At the BLYP level, CoPd7 (Fm-3m) (remark: doubtful) shows a total magnetic moment per atom of 0.5 μB per atom. At the rev-vdW-DF2 level, CoNi2Pd (R-3m) shows a total magnetic moment per atom of 0.8 μB per atom. At the PBEsol+SOC level, Sc3VN4 (Cmmm) shows a total magnetic moment per atom of 0.1 μB per atom. At the DFT (PBEsol) level, SrFeMnSi2 (I-4m2) shows a total magnetic moment per atom of 0.5 μB per atom. According to DFT (PBEsol), Zr2Nb2CoIrSi4 (C222) has a total magnetic moment per atom of 0.1 μB per atom. According to DFT (PBEsol), W2CoIr3 (R-3m) (on the lattice of Nb2CoIr3) has a total magnetic moment per atom of 0.2 μB per atom. At the DFT (PBEsol) level, B19 TiAu martensite (+1.5% biaxial strain in the (001) plane) shows a total magnetic moment per atom of 0.3 μB per atom. At the WC level, Sr6AlFeO2 (Fm-3m) shows a total magnetic moment per atom of 0.2 μB per atom. At the r2SCAN meta-GGA level, LaMn2Si2 (I4/mmm) (remark: doubtful) shows a total magnetic moment per atom of 0.9 μB per atom. When it is measured, the net moment is 0.688 μB/atom (give or take 0.08, the ferromagnetic component of a canted order, at 3 K, by neutron diffraction, on a powder). At the r2SCAN meta-GGA level, MnFeInGa (Pmmm) (-1% biaxial strain in the (010) plane) shows a total magnetic moment per atom of 1.5 μB per atom. At the HSE06 hybrid DFT level, CrSBr (Pmmn) shows a total magnetic moment per atom of 1.0 μB per atom. Experiment gives it a saturation moment per atom of 0.9167 μB (orthorhombic layered van der Waals, single crystal, in a saturating field, magnetization). At the r2SCAN meta-GGA level, TiPd5Si4 (P4/mmm) (on the lattice of TiRu5Si4) shows a total magnetic moment per atom of 0.1 μB per atom.